Ir$_{2}$PtNi (P3m1) by PET-OMat-S (machine-learned potential) → bulk modulus 268 GPa
LiAuRe$_{2}$O$_{8}$ (I-4) by PBEsol → calculated direct gap E$_{g}$,dir 1.146 eV
Y$_{3}$Sc$_{2}$N$_{5}$ (R-3m) by PBE (remark: doubtful) → cell parameter along the c axis 41.15 angstrom
2H-WSe2 (P63/mmc) by rVV10 → mean atomic volume 21.3 Å³/atom [measured: volume 20.15 Å³/atom (diffraction)]
InGaSeTe (P-3m1), biaxial ε$_{∥}$ = +2%, (0001) plane by r²SCAN+rVV10 (remark: without LO-TO splitting) → highest phonon wavenumber at q = 0 (without LO–TO splitting) 243 cm⁻¹
Ti$_{2}$RuFe (P4/mmm) by MACE-MPA-0 (machine-learned potential) → bulk modulus 192 GPa
In$_{4}$GaAs$_{5}$ (R3m), under 2 GPa by revPBE → calculated energy band gap 0.00 eV [measured: Ga0.2In0.8As (alloy, F-43m): band gap 0.51 eV (film, 300 K, direct; epitaxial single crystal on (100) GaAs, n = 1e17-1e18 cm-3, electroreflectance)]
SnBiSbSe4 (R3m) by B3PW91 (remark: doubtful: the step to a band edge, which was taken from another method's bands, may not hold here) → calculated direct gap E$_{g}$,dir 0.350 eV
Ag$_{5}$FCl$_{4}$ (I4/mmm), biaxial ε$_{∥}$ = +3%, (100) plane by HSE06@PBE → calculated energy band gap 1.60 eV
Gd2Ru3Fe3Si4 (P2/m) by revPBE+U → electronic density of states near the Fermi level (within about 0.4 eV) 0.802 states/eV per atom, DOS spin polarization near E$_{F}$ -36.63 %, maximum local spin moment 7.002 μ_B
HfZr$_{3}$O$_{8}$ (P-4m2), biaxial ε$_{∥}$ = +0.8%, (001) plane by PW91 → strain-induced change in total energy 2.459 meV atom⁻¹, mean in-plane stress σ$_{∥}$ (positive = tensile) 4.230 GPa
In$_{2}$GaAlSb$_{4}$ (Pmm2), biaxial ε$_{∥}$ = +2%, (001) plane by PBEsol → strain-induced change in total energy 4.884 meV atom⁻¹, mean in-plane stress σ$_{∥}$ (positive = tensile) 1.190 GPa